Simulation summary

C14H6Dy2K2O18 (P-1) by r2SCAN+rVV10 → volume 11.4 Å3/atom [observed: volume = 11.81 Å³/atom (293 K, diffraction)]
FeY2C (Immm, orthorhombic) by r2SCAN+rVV10 → volume 21.1 Å3/atom
PaHoBa2O6 (Fm-3m, cubic) by r2SCAN meta-GGA → volume 16.9 Å3/atom
Al17La2 (R-3m, rhombohedral) by r2SCAN meta-GGA → volume 18.4 Å3/atom
AgIr2Y5 (I4/mcm, tetragonal) by r2SCAN meta-GGA → volume 25.0 Å3/atom
Sr3AsP (C2/c) by r2SCAN+rVV10 → volume 34.3 Å3/atom
Ba3Co4Sn16 (I4/mmm) by r2SCAN meta-GGA → volume 26.1 Å3/atom
In4RhNiSr2 (Amm2, orthorhombic) by r2SCAN meta-GGA → volume 23.8 Å3/atom